Simulation summary

Q: What does optB88-vdW give for Rb2NbSeCl5 in I4mm (remark: doubtful)?
A: The average electron effective mass is 1.83 m₀.

Task: estimate the DFT-PBEsol result for Nb₃TaC₃ in R3m.
Answer: minimum optical phonon frequency ω_min at the Γ point (imaginary modes negative) 74.02 cm-1, basal-plane ρe-ph at room temperature 67.06 μΩ cm, ρph(300 K) along c 107.9 μΩ cm, electron-phonon mass enhancement parameter λ 0.556 and average distance an electron travels between collisions at room temperature 3.997 nm

Experimentally, HgTe (zinc blende, F-43m) has a highest zone-centre phonon of 116 cm⁻¹ (film, 1.5 K, resonant Raman scattering).
Q: What does DFT-PBEsol give for HgTe in P3₂21 (remark: without LO-TO splitting)?
A: The highest Γ-point phonon frequency is 165 cm-1.

Q: What does WC give for ordered Hf₀.₅Zr₀.₅Si in Amm2 (at the lattice parameters of HfZrGa₂)?
A: The DOS within ~0.2 eV of EF is 0.296 states/eV per atom and the mean carrier speed at the Fermi energy is 4.285 10⁵ m/s.

Q: What does DFT (r2SCAN) give for CrTiNa₂Se₄ in P2/m?
A: The spin polarization ratio near the Fermi energy is 99.93 % and the highest spin magnetic moment among all atomic sites is 3.193 μB.

Task: estimate the DFT-PBEsol result for Ti2In in Cmcm (-2.25% biaxial strain in the (001) plane).
Answer: DOS within ~0.2 eV of EF 0.970 states/eV per atom, E(ε) − E(0) 15.24 meV atom⁻¹ and average in-plane stress (σxx + σyy)/2 (tensile > 0) -6.434 GPa

Q: What does PET-OMat-S (machine-learned potential) give for MnP-type PtGe (under biaxial strain of -3% in the (001) plane)?
A: The E(ε) − E(0) is 19.39 meV atom⁻¹ and the average in-plane stress (σxx + σyy)/2 (tensile > 0) is -6.255 GPa.

Task: estimate the GAM result for ZnHg₂Se₂Te in I4̄m2.
Answer: computed bandgap 0.00 eV

Task: estimate the PET-MAD-S 1.6 (machine-learned potential) result for Ga₃InBa in I4̄m2 (under biaxial strain of +1% in the (001) plane) (remark: without LO-TO splitting).
Answer: highest Γ-point phonon frequency 201 cm-1

Q: What does hybrid DFT (HSE06) give for HfSe in P6₃/mmc?
A: The DOS within ~0.2 eV of EF is 0.265 states/eV per atom and the mean carrier speed at the Fermi energy is 4.883 10⁵ m/s.

Task: estimate the TASK result for In₂GeTe₄ in C2/m.
Answer: DOS within ~0.2 eV of EF 0.112 states/eV per atom

Task: estimate the DFT-PBEsol result for CrN in P6̄m2 (at the lattice parameters of MoN).
Answer: magnetization M 0.13 μB/atom